Computed values

According to TM, AuIn2 in Fm-3m (+1.5% (110) biaxial strain) has a cell volume per atom of 23.4 A^3/atom. Measurements on unstrained AuIn2 (Fm-3m) find a volume of 22.91 Å³/atom (diffraction).
At the PBEsol0 level, TiSn3S8 in R-3m (+2% biaxial strain in the (11-20) plane, other dimensions held) shows a computed band-gap energy of 1.98 eV.
According to HSE06+D3, ScSeCl in Pmmn (on the lattice of ScSCl) has a K0 of 37 GPa.
According to LDA, MnB2 (manganese diboride) in P6/mmm (remark: not the ground state) has a cell volume per atom of 7.2 A^3/atom. Experimentally, it has a volume of 7.92 Å³/atom (diffraction).